Computed values

formula, space group, system, theory, remark, result, experimental value
SrMnF5, P212121, -, PBE+U, -, atomic volume 15.2 Å³ per atom, -
SbB2N3, P63/mcm, -, r2SCAN+rVV10, doubtful: it includes the strain energy of another functional's geometry, formation energy per atom -0.46 eV atom⁻¹, -
Mg3Zn5O8, Imm2, "(010)-plane biaxial strain: +1.5%, cell clamped out of plane", LDA, -, electron band mass 0.22 mₑ, -
LaBiAl2O6, P4/mmm, -, PET-OMat-S (machine-learned potential), -, polycrystalline shear modulus in the Voigt-Reuss-Hill approximation 121.1 GPa; VRH-averaged elastic modulus E 299.7 GPa; elastic stiffness c11 315.1 GPa; elastic stiffness c12 127.5 GPa; elastic stiffness c13 128.2 GPa; elastic stiffness c33 315.5 GPa, -
In3GaP2As2, Cm, -0.5% uniaxial strain along [010], HSE06@PBE, -, theoretical VBM–CBM gap 0.84 eV, -
PdPtGe2, P4mm, initial symmetry Pmm2, MACE-MPA-0 (machine-learned potential), -, formation energy per atom -0.38 eV atom⁻¹, -
Fe2PdNi9, Cmmm, -, MACE-MPA-0 (machine-learned potential), -, formation energy per atom -0.04 eV atom⁻¹, -
Ta4Nb2N3, Cm, -1% biaxial strain in the (001) plane, PBEsol, -, "near-Fermi-level density of states (DOS, window half-width ≈ 0.2 eV) 0.357 states/eV per atom; avg. in-plane stress (+ = tension) -4.709 GPa", -
LiCuPbN2, P-4m2, -, revPBE, -, theoretical VBM–CBM gap 0.00 eV, -
AlCl3, C2/m, +1.5% biaxial strain in the (001) plane, PBE+D3(BJ), -, elastic strain energy 2.871 meV atom⁻¹; avg. in-plane stress (+ = tension) 1.339 GPa, -
CoMg3O4, Pm, -, rigid-ion Morse (force field), -, atomic volume 12.0 Å³ per atom, -
LiYCrO4, P21/c, -, PBE+U, -, magnetic moment per atom 0.29 μB per atom, -
In2NSb, R-3m, -, PBE, -, ρ 7.288 g/cm³; nearest-neighbor distance averaged over all atoms 2.647 Å; unit-cell edge length a 3.405 Å; lattice constant c 24.87 Å; mean bond length between the N site and its 6 nearest neighbours 2.396 Å, -
ZnCdSn2O6, R3, uniaxial strain ε = +2.4% along [0001], LDA, -, elastic strain energy 2.817 meV atom⁻¹; uniaxial stress (tension positive) 3.483 GPa, -
CdHgAsBr, R3m, uniaxial strain ε = -3.6% along [0001], PET-OMat-S+D3(BJ) (machine-learned potential), -, elastic strain energy 5.299 meV atom⁻¹; uniaxial stress (tension positive) -1.519 GPa, -
Ga5N2P2As, R3m, uniaxial strain ε = -1% along [0001], PBE, -, "near-Fermi-level density of states (DOS, window half-width ≈ 0.2 eV) 0.065 states/eV per atom; elastic strain energy 1.038 meV atom⁻¹; uniaxial stress (tension positive) -1.768 GPa", -
K2Hg2PSb, P-6m2, at the lattice parameters of K2Hg2AsSb, PBE, -, theoretical VBM–CBM gap 0.00 eV, -
In2GaAlO6, R3, under 4 GPa, PBEsol, -, atomic volume 10.7 Å³ per atom, -
ErFe4B4, P42/nmc, -, PBE, -, formation energy per atom -0.46 eV atom⁻¹, -
HgZn3Te4, P3m1, +1.5% biaxial strain in the (11-20) plane, PET-MAD-S 1.6 (machine-learned potential), -, elastic strain energy 3.687 meV atom⁻¹; avg. in-plane stress (+ = tension) 1.258 GPa, -
NbW2Si6, C222, "uniaxially strained by +3% along [100], zero transverse strain", r²SCAN, -, theoretical VBM–CBM gap 0.00 eV, -
W3MoS6Se2, Imm2, -, GFN1-xTB (tight binding), -, polycrystalline shear modulus in the Voigt-Reuss-Hill approximation 35.39 GPa; VRH-averaged elastic modulus E 88.35 GPa; Poisson's ratio (Voigt–Reuss–Hill average) 0.248, -
AgNO3, R3c, uniaxial strain ε = -2% along [0001], PBEsol, -, unit-cell edge length a 5.125 Å; lattice constant c 16.62 Å; ρ 4.477 g/cm³; nearest-neighbor distance averaged over all atoms 1.491 Å; shortest N–neighbor distance in the first coordination shell 1.263 Å; maximum distance from N to its first-shell neighbors 1.263 Å, "unstrained AgNO3 (R3c): a = 5.16, c = 16.58 Å (diffraction structure determination); unstrained AgNO3 (orthorhombic, Pbca): density = 4.35 g/cm³"
Pb3SnTi2O9, P4mm, -, PBE, -, formation energy per atom -1.97 eV atom⁻¹, -